Simulation summary

crystal, space group, system, method, result, experiment
BaSrBi4O12, #10, -, MACE-MPA-0+D3(BJ) (machine-learned potential), arithmetic mean of the Voigt and Reuss shear moduli 27.46 GPa; modulus of elasticity (Hill average) 72.12 GPa; isotropic Poisson ratio (VRH) 0.313; longitudinal sound speed in the polycrystalline material 3.873 km/s; polycrystalline transverse sound velocity 2.020 km/s; Debye temperature from elastic constants 260.8 K, -
In3La3TlGa2, P-6, -, PET-OMAD-S (machine-learned potential), arithmetic mean of the Voigt and Reuss shear moduli 26.11 GPa; modulus of elasticity (Hill average) 67.97 GPa; elastic stiffness constant C11 87.39 GPa; elastic stiffness constant C12 33.50 GPa; elastic stiffness constant C13 47.02 GPa; elastic stiffness constant C33 84.79 GPa, -
cubic BaTiO3, Pm-3m, -, DFT-PBE, arithmetic mean of the Voigt and Reuss shear moduli 107.2 GPa; modulus of elasticity (Hill average) 263.8 GPa; elastic stiffness constant C11 282.1 GPa; elastic stiffness constant C12 103.3 GPa; elastic stiffness constant C44 121.1 GPa, "Young's modulus 120 GPa (cubic, ceramic, above Tc), C11 214 GPa (cubic), C12 140 GPa (cubic), C44 108 GPa (cubic, single crystal, paraelectric phase); BaTiO3 (tetragonal, P4mm): shear modulus 67 GPa (293 K, polycrystal average from single-crystal data)"
Hg4SSeTe2, Cm, -, Stillinger-Weber (force field), arithmetic mean of the Voigt and Reuss shear moduli 16.15 GPa; modulus of elasticity (Hill average) 43.61 GPa; isotropic Poisson ratio (VRH) 0.350; longitudinal sound speed in the polycrystalline material 2.940 km/s; polycrystalline transverse sound velocity 1.411 km/s; Debye temperature from elastic constants 152.2 K, -
BaWP2O8, #12, -, MACE-MPA-0 (machine-learned potential), arithmetic mean of the Voigt and Reuss shear moduli 26.46 GPa; modulus of elasticity (Hill average) 68.39 GPa, -
GePbC2, #187, -, DFT (LDA), arithmetic mean of the Voigt and Reuss shear moduli 39.20 GPa; modulus of elasticity (Hill average) 100.3 GPa; elastic stiffness constant C11 336.2 GPa; elastic stiffness constant C12 176.9 GPa; elastic stiffness constant C13 13.46 GPa, -
zinc germanium nitride, #160, -, DFT-PBE, arithmetic mean of the Voigt and Reuss shear moduli 74.31 GPa; modulus of elasticity (Hill average) 190.3 GPa; elastic stiffness constant C11 260.7 GPa; elastic stiffness constant C12 106.0 GPa; elastic stiffness constant C13 69.53 GPa; elastic stiffness constant C33 289.8 GPa, -
NbAl5, #182, -, PET-OMat-S (machine-learned potential), arithmetic mean of the Voigt and Reuss shear moduli 78.30 GPa; modulus of elasticity (Hill average) 188.1 GPa; elastic stiffness constant C11 190.5 GPa; elastic stiffness constant C12 51.77 GPa; elastic stiffness constant C13 62.98 GPa; elastic stiffness constant C33 209.5 GPa, -
InGa2Al2Sb5, #160, -, PET-MAD-S 1.6 (machine-learned potential), arithmetic mean of the Voigt and Reuss shear moduli 25.24 GPa; modulus of elasticity (Hill average) 64.33 GPa; elastic stiffness constant C11 85.55 GPa; elastic stiffness constant C12 30.21 GPa; elastic stiffness constant C13 25.43 GPa; elastic stiffness constant C33 95.05 GPa, -
wurtzite Si0.5Ge0.5, -, -, DFT-PBEsol, arithmetic mean of the Voigt and Reuss shear moduli 55.85 GPa; modulus of elasticity (Hill average) 136.5 GPa; E − E(P-3m1) 9.71 meV per atom; isotropic Poisson ratio (VRH) 0.222; H_V (empirical estimate) 8.433 GPa, -
Cu2Mn2AsSb, P4mm, -, PET-OMat-S (machine-learned potential), arithmetic mean of the Voigt and Reuss shear moduli 17.45 GPa; modulus of elasticity (Hill average) 48.05 GPa; elastic stiffness constant C11 96.35 GPa; elastic stiffness constant C12 25.60 GPa; elastic stiffness constant C13 58.40 GPa; elastic stiffness constant C33 147.1 GPa, -
Ta3Se2, #39, -, MACE-MPA-0 (machine-learned potential), arithmetic mean of the Voigt and Reuss shear moduli 15.75 GPa; modulus of elasticity (Hill average) 39.55 GPa, -
In5AlP6, #115, -, GFN1-xTB (tight binding), arithmetic mean of the Voigt and Reuss shear moduli 26.71 GPa; modulus of elasticity (Hill average) 70.97 GPa; elastic stiffness constant C11 110.4 GPa; elastic stiffness constant C12 41.65 GPa; elastic stiffness constant C13 57.25 GPa; elastic stiffness constant C33 88.83 GPa, -
HfCr4C5, #166, -, PET-OMat-S (machine-learned potential), arithmetic mean of the Voigt and Reuss shear moduli 128.7 GPa; modulus of elasticity (Hill average) 325.5 GPa; elastic stiffness constant C11 383.3 GPa; elastic stiffness constant C12 137.5 GPa; elastic stiffness constant C13 169.0 GPa; elastic stiffness constant C33 356.7 GPa, -
MoTiCr2N4, #10, -, MACE-MPA-0 (machine-learned potential), arithmetic mean of the Voigt and Reuss shear moduli 78.96 GPa; modulus of elasticity (Hill average) 212.4 GPa; isotropic Poisson ratio (VRH) 0.345; longitudinal sound speed in the polycrystalline material 6.920 km/s; polycrystalline transverse sound velocity 3.369 km/s; Debye temperature from elastic constants 540.4 K, -
zinc blende mercury selenide, #216, on the lattice of CdSe, PBE+U, arithmetic mean of the Voigt and Reuss shear moduli 12.97 GPa; modulus of elasticity (Hill average) 35.82 GPa; elastic stiffness constant C11 58.85 GPa; elastic stiffness constant C12 45.77 GPa; elastic stiffness constant C44 20.45 GPa, "unstrained HgSe (F-43m): shear modulus 14.8 GPa (isotropic average of measured elastic constants), C11 62.2 GPa (ultrasonic wave velocities), C12 46.4 GPa (ultrasonic), C44 22 GPa (single crystal, 298 K)"
Bi2FeGaO6, #146, -, MACE-MPA-0 (machine-learned potential), arithmetic mean of the Voigt and Reuss shear moduli 43.75 GPa; modulus of elasticity (Hill average) 114.2 GPa; elastic stiffness constant C11 211.3 GPa; elastic stiffness constant C12 108.8 GPa; elastic stiffness constant C13 38.23 GPa; elastic stiffness constant C33 134.3 GPa, -
PbMg3Se2Te2, #8, -, MACE-MPA-0 (machine-learned potential), arithmetic mean of the Voigt and Reuss shear moduli 10.84 GPa; modulus of elasticity (Hill average) 29.00 GPa; isotropic Poisson ratio (VRH) 0.337; longitudinal sound speed in the polycrystalline material 3.164 km/s; polycrystalline transverse sound velocity 1.569 km/s; Debye temperature from elastic constants 164.0 K, -
In2AlAs3, #156, -, PET-OMat-S (machine-learned potential), arithmetic mean of the Voigt and Reuss shear moduli 28.88 GPa; modulus of elasticity (Hill average) 73.39 GPa; elastic stiffness constant C11 96.37 GPa; elastic stiffness constant C12 34.21 GPa; elastic stiffness constant C13 28.43 GPa; elastic stiffness constant C33 105.2 GPa, -
Na2MgZnAs2, #115, -, PET-MAD-S 1.6 (machine-learned potential), arithmetic mean of the Voigt and Reuss shear moduli 28.02 GPa; modulus of elasticity (Hill average) 68.60 GPa; elastic stiffness constant C11 91.33 GPa; elastic stiffness constant C12 11.43 GPa; elastic stiffness constant C13 21.83 GPa; elastic stiffness constant C33 80.28 GPa, -
YIn2N3, #164, -, DFT (LDA), arithmetic mean of the Voigt and Reuss shear moduli 99.17 GPa; modulus of elasticity (Hill average) 252.6 GPa; elastic stiffness constant C11 345.1 GPa; elastic stiffness constant C12 118.5 GPa; elastic stiffness constant C13 104.8 GPa, -
SnGe3SeTe3, #8, -, SevenNet-0 (machine-learned potential), arithmetic mean of the Voigt and Reuss shear moduli 15.50 GPa; modulus of elasticity (Hill average) 39.70 GPa, -
GaLuO3, #161, -, MACE-MPA-0+D3(BJ) (machine-learned potential), arithmetic mean of the Voigt and Reuss shear moduli 68.45 GPa; modulus of elasticity (Hill average) 179.5 GPa; elastic stiffness constant C11 299.8 GPa; elastic stiffness constant C12 160.1 GPa; elastic stiffness constant C13 97.74 GPa; elastic stiffness constant C33 186.8 GPa, -
Y3Sc4InN8, Pmmm, -, PET-OMat-S (machine-learned potential), arithmetic mean of the Voigt and Reuss shear moduli 117.1 GPa; modulus of elasticity (Hill average) 284.2 GPa, -